Compound, Space group, Case, Theory, Remark, Result, measured
Si₆C₅Ge, "Cm, No. 8", -, DFT-PBEsol, -, theoretical energy gap 0.00 eV, -
Hf₂VSe₆, "P3̄m1, No. 164", -, LDA (VWN), doubtful, D(E) averaged from about 0.2 eV below to about 0.2 eV above E_F 0.526 states/eV per atom, -
NbSbBr, "P3m1, No. 156", (0001) in-plane biaxial strain of +1%, AM05, -, D(E) averaged from about 0.2 eV below to about 0.2 eV above E_F 0.759 states/eV per atom; average Fermi velocity 3.299 10⁵ m/s, -
BaBrI, "F4̄3m, No. 216", at 2 GPa, DFT-PBEsol, without LO-TO splitting, highest optical phonon frequency at Γ 109 cm-1, -
CdIn2Se4, Aem2, on the lattice of ZnIn2Se4, DFT-PBE, -, electron effective mass 0.09 mₑ, "unstrained CdIn2Se4 (phase not stated): electron mass = 0.15 m_e (approximate, thermoelectric power)"
W3Ag, P2/m, -, AM05, -, ΔE_f 0.51 eV atom⁻¹, -
Ta₂O₅, "Cmmm, No. 65", -, GW (G0W0 from PBE), -, theoretical energy gap 3.35 eV, Ta2O5 (phase not stated): band gap = 4.0 eV (approximate)
SiGe, "Pm, No. 6", -3% [001] uniaxial strain, DFT-PBEsol, -, longest Si–neighbour distance in the first coordination sphere 2.413 Å; average transverse strain 0.680 %, -
CuC₂N₂Se₂, "P1̄, No. 2", using the CuC₂N₂S₂ cell parameters, DFT (LDA), -, net magnetization 0.00 μB per atom, -
Sr₃HfTi₂O₉, "P4/mmm, No. 123", (001) in-plane biaxial strain of +1%, HSEsol, -, theoretical energy gap 3.11 eV, -
C15 NbCr2, Fd-3m, -2% biaxial strain in the (111) plane, PET-OMat-S (machine-learned potential), -, strain energy per atom 9.700 meV/atom; mean in-plane stress σ_∥ (positive = tensile) -5.652 GPa, -
GaAs, -, 2D slab, r2SCAN+D4, -, theoretical smallest valence-to-conduction band gap at the same k-point 1.572 eV, -
SnSi₂O₆, "C222, No. 21", -, WC, doubtful: it includes the strain energy of another functional's geometry, ΔE_f -2.26 eV atom⁻¹, -
ferroelectric LiNbO₃, -, -1% [112̄0] uniaxial strain, DFT-PBEsol, -, length of lattice vector a 5.129 Å; length of lattice vector c 13.85 Å; volumetric mass density 4.698 g/cc; mean NN distance 1.911 Å; distance from niobium to the closest atom in its first coordination shell 1.876 Å; longest Nb–neighbour distance in the first coordination sphere 2.129 Å, "unstrained LiNbO3 (R3c): a = 5.148, c = 13.848 Å (powder XRD); unstrained LiNbO3 (point group 3m, R3c): density = 4.7 g/cm³ (single crystal)"
BaPb7Zn4S12, Pm, -, PET-OMat-S (machine-learned potential), -, V/N 25.0 Å3/atom, -
CdZnSn2O6, R3, R3 order with 50% unlike pairs, MACE-MPA-0 (machine-learned potential), -, V/N 12.8 Å3/atom, -
Fe3NiN, Pm-3m, +1.5% uniaxial strain along [110], DFT-PBEsol, doubtful, density of states at the Fermi energy 1.059 states/eV per atom, -
WMoS4, C2/m, -, PBE+D3(BJ), doubtful, electron effective mass 0.57 mₑ, -
CaNi₄O₈, "R3̄m, No. 166", -, DFT-PBE, -, V/N 12.2 Å3/atom, -
InAlNSb, "Pmm2, No. 25", -, SCAN, -, D(E) averaged from about 0.2 eV below to about 0.2 eV above E_F 0.271 states/eV per atom, -
Pa3Sb4, I-43d, -1% uniaxial strain along [110], DFT-r2SCAN, -, D(E) averaged from about 0.4 eV below to about 0.4 eV above E_F 2.200 states/eV per atom; strain energy per atom 0.927 meV/atom; uniaxial tensile stress (negative in compression) -1.159 GPa, -
SrCdDySbO₆, "F4̄3m, No. 216", -, DFT-PBE, -, D(E) averaged from about 0.2 eV below to about 0.2 eV above E_F 0.547 states/eV per atom; spin polarisation near the Fermi level -91.28 %; maximum local spin moment 4.953 μ_B, -
AgCu2Sn, P3m1, -, DFT-r2SCAN, doubtful: it includes the strain energy of another functional's geometry, ΔE_f 0.13 eV atom⁻¹, -
Li₂HOI, "Pnma, No. 62", +1.8% [100]/[010] shear strain, DFT-PBE, -, theoretical energy gap 4.34 eV, -